- trigermanium tetranitride (Ge3N4) [P31c], C_N (site 4 of 4), substituted fraction x = 1/16: SevenNet-l3i5+D3(BJ) (machine-learned potential) ΔE_sub 2.60 eV
- ordered Hg0.25Zn0.75S(11-20) surface [P3m1], 7.7 Å thick: DFT (PBEsol) EA 4.08 eV
- thallium monoselenide (TlSe) [P6_3/mmc], (10-10) surface plane, 17.9 Å thick: PBE+D3(BJ) (remark: doubtful: it includes the strain energy of another functional's geometry) surface energy σ 0.25 J m⁻²
- 3R-tungsten(IV) sulfide: PBE+D3(BJ) harmonic mean of the directional hole effective masses 0.624 m_0; vs measured: WS2 (single-layer 2H, P63/mmc): hole mass = 0.45 m_e (monolayer, doped, 85 K, ARPES)
- NbVO5 [Pmn21], (100) surface, 9.3 Å film: LAK (remark: doubtful: it includes the strain energy of another functional's geometry) surface energy σ 0.77 J m⁻²
- indium monobismuthide (InBi) [P4/nmm], (100) surface plane, 7.4 Å thick: DFT (PBE) calculated electronic band gap 0.00 eV
- 1T-TaSe2 [P-3m1], sheet, 3 layers: LDA (VWN) DOS within ~0.2 eV of EF 0.512 states/eV per atom
- CoPd [P-6m2]: DFT (r2SCAN) calculated electronic band gap 0.00 eV; vs measured: Pd0.5Co0.5 (alloy): band gap = 0 eV (metallic, no gap)